1. NbPt2 [Immm]: TM volume per atom 15.6 Å³ per atom; vs measured: volume = 15.60 Å³/atom (diffraction)
2. BeHg4S3Te2 [R3m]: PET-MAD-S 1.6 (machine-learned potential) volume per atom 27.1 Å³ per atom